DFT results

Al2Fe5Si (#69) | DFT (PBEsol) | lattice constant a 5.551 Å | lattice constant b 5.556 Å | lattice constant c 11.22 Å
D019 Ir3Mo, Y(Ir) defect, sublattice concentration 1/18 | r2SCAN meta-GGA | lattice constant a 5.549 Å | lattice constant c 4.439 Å | mean distance from the doped site to its 12 nearest neighbours 2.825 Å | change in volume per atom 2.861 %
wurtzite InP (P63mc) | r2SCAN meta-GGA | lattice constant a 4.167 Å | lattice constant c 6.842 Å | density 4.706 g/cm³ | mean distance to the nearest neighbour 2.554 Å | mean distance from P to its 4 nearest neighbours 2.556 Å; vs experiment: InP (F-43m): density 4.79 g/cm³ (300 K); InP (P63mc): a = 4.142, c = 6.801 Å (nanostructure, X-ray diffraction)
AsSSn (#2) | HSE06+D3 | lattice constant a 4.747 Å | lattice constant b 6.625 Å | lattice constant c 6.170 Å | density 4.443 g/cm³ | mean distance to the nearest neighbour 2.448 Å | mean distance from Sn to its 4 nearest neighbours 2.541 Å
Ta3W2Fe (P4/mmm), Cu substituting for Fe, 1 in 4 | r2SCAN meta-GGA | lattice constant a 3.203 Å | lattice constant c 9.433 Å | mean distance from the doped site to its 8 nearest neighbours 2.726 Å | change in volume per atom 0.315 %
GdTaO4 (P2/c), C substituting for O (3-fold site), 12.5% C | DFT (PBEsol) | lattice constant a 5.175 Å | lattice constant b 5.497 Å | lattice constant c 5.334 Å | mean distance from the doped site to its nearest neighbour 2.114 Å | change in volume per atom 1.214 %
AlCu3Ni4 (#25) | r2SCAN meta-GGA | lattice constant a 2.559 Å | lattice constant b 8.084 Å | lattice constant c 4.296 Å
Sc3SiC (Pm-3m), Sn substituting for Si, 1 in 8 | r2SCAN meta-GGA | lattice constant a 4.431 Å | mean distance from the doped site to its 12 nearest neighbours 3.189 Å | change in volume per atom 0.862 %
AuCu2Pt9 (#123) | r2SCAN meta-GGA | lattice constant a 3.900 Å | lattice constant c 11.74 Å
GeSiTa2V2 (#99) | r2SCAN meta-GGA | lattice constant a 3.558 Å | lattice constant c 7.027 Å
BaP2S8Ti (#147) | r2SCAN meta-GGA | lattice constant a 5.966 Å | lattice constant c 8.645 Å
Cu3Sn (#194), Pt(Cu) defect, 16.7% Pt substitution | r2SCAN meta-GGA | lattice constant a 5.550 Å | lattice constant c 4.332 Å | mean distance from the doped site to its 12 nearest neighbours 2.747 Å | change in volume per atom 3.391 %
As4La2MgPd3 (#115) | r2SCAN meta-GGA | lattice constant a 4.425 Å | lattice constant c 10.39 Å
FrNa2P (#59) | r2SCAN meta-GGA | lattice constant a 4.978 Å | lattice constant b 7.070 Å | lattice constant c 7.452 Å | density 3.799 g/cm³ | mean distance to the nearest neighbour 3.142 Å | shortest distance between two atoms 2.916 Å
LaNi2ScSn2 (#164) | r2SCAN meta-GGA | lattice constant a 4.444 Å | lattice constant c 7.346 Å
AlGaSe3, sheet | r2SCAN meta-GGA | lattice constant a 3.788 Å | lattice constant b 6.216 Å | height between the outermost atoms 7.185 Å